DFT-r2SCAN predicts that Ba2CrTaO6 (space group #160) has a calculated smallest direct band-gap energy Eg,dir of 2.12 eV.
DFT-PBE predicts that PdCl2 (space group Pmma) has an average volume per atom of 36.0 Å3/atom. Experimentally, PdCl2 (Pnnm) has a volume of 23.33 Å³/atom (diffraction).